Computed values

Crystal, Space group, System, Method, Remark, Result, experiment
tetragonal NaLiRaSnSe₄, I4̄, "(001) biaxial strain, ε = -2.4%", HSE06, -, strain normal to the (001) plane 2.920 %, -
orthorhombic Sr₂CrF₆, Cmce, -, PBEsol, -, formation energy -3.35 eV per atom, -
monoclinic Sc₃Se₂S₂, C2/m, +1% uniaxial strain parallel to [010], r²SCAN, -, lattice constant a 13.92 Å; lattice constant b 3.834 Å; lattice constant c 6.561 Å; density 3.773 g/cm³; mean distance to the nearest neighbour 2.612 Å; shortest distance from Sc to its first shell of neighbours 2.556 Å, -
Ca2GeS4, P21/m, +1.2% uniaxial strain along [001], PBEsol, -, calculated smallest direct gap 2.063 eV, -
rhombohedral Co₄NiVS₈, R3m, "(0001) biaxial strain, ε = +3%", HSE06, "doubtful: the step to a band edge, which was taken from another method's bands, may not hold here", calculated band gap 0.42 eV, -
rhombohedral La₄ZnAg₂Ga, R3̄m, -, SevenNet-l3i5 (machine-learned potential), -, elastic constant C44 13.65 GPa; Poisson's ratio (Hill average) 0.353; longitudinal speed of sound in a polycrystal 3.163 km/s; transverse speed of sound in a polycrystal 1.506 km/s; elastic Debye temperature 166.6 K, -
rhombohedral Ti₃S₅Se, R3, -, TPSS, -, density of states within about 0.2 eV of the Fermi level 0.144 states/eV per atom, -
tetragonal ScPt₃Ge, P4mm, -, r2SCAN+rVV10, -, formation energy -0.88 eV per atom, -
Sc3ZrIr2Rh2, P4mm, -, optPBE-vdW, -, density of states within about 0.2 eV of the Fermi level 0.492 states/eV per atom, -
In2ZrBr2I4, C2/m, -, HSE06, -, lattice constant a 13.64 Å; lattice constant b 8.164 Å; lattice constant c 8.157 Å; density 4.501 g/cm³; mean distance to the nearest neighbour 2.906 Å; β of the conventional cell 126.6 °, -
Nb2GaC MAX phase, P63/mmc, -1% uniaxial strain along [0001], BEEF-vdW, -, "density of states within about 0.2 eV of the Fermi level 0.450 states/eV per atom; energy relative to the unstrained cell 0.905 meV/atom; uniaxial stress, positive in tension -1.979 GPa", -
L12 AlCo₃, -, -, HSE06, -, calculated band gap 0.00 eV, -
tetragonal Ba₂RuHgN, P4/mmm, -, GAM, -, density of states within about 0.2 eV of the Fermi level 0.603 states/eV per atom; shear modulus (Hill average) 24.56 GPa; Young's modulus (Hill average) 62.65 GPa; elastic constant C11 76.38 GPa; elastic constant C12 10.78 GPa; elastic constant C13 23.23 GPa, -
cubic MnGa₄, Im3̄m, -, TM, -, density of states within about 0.4 eV of the Fermi level 0.303 states/eV per atom; largest spin moment on one atom 1.322 μB, "ordered moment 0.8 μB (for Mn, at 1.5 K, by neutron powder diffraction, on a polycrystal)"
monoclinic CsInAs, C2/m, -, LDA, doubtful: it includes the strain energy of another functional's geometry, formation energy -0.47 eV per atom, -
hexagonal Ta₆NiAs₂, P6̄2m, -, r²SCAN, -, density of states within about 0.2 eV of the Fermi level 0.730 states/eV per atom, -
rhombohedral Ti₅Pt₄NiGe₅, R3m, -, PET-OMat-S (machine-learned potential), -, elastic constant C44 54.34 GPa; Poisson's ratio (Hill average) 0.325; longitudinal speed of sound in a polycrystal 5.014 km/s; transverse speed of sound in a polycrystal 2.555 km/s; elastic Debye temperature 329.0 K, -
antiperovskite Co₃CuN, -, -, PBEsol, -, volume 10.0 Å³ per atom, -
orthorhombic KAsF₄, Pmn2₁, -, HSE06@PBE, -, calculated band gap 6.39 eV, -
Co2NiPd, P21/m, -, HSE06, -, calculated band gap 0.00 eV, -
orthorhombic InAsSTe₂, Imm2, -, r²SCAN, doubtful: it includes the strain energy of another functional's geometry, formation energy -0.06 eV per atom, -
monoclinic Cu₂InAlO₄, P2/m, -, PBEsol, -, electron effective mass 0.57 electron masses, -
orthorhombic AtIBr₂, Cmc2₁, -, r2SCAN+D3(BJ), doubtful, electron effective mass 0.35 electron masses, -
cubic LiTaRuSi, F4̄3m, -, SG4, -, formation energy -0.53 eV per atom, -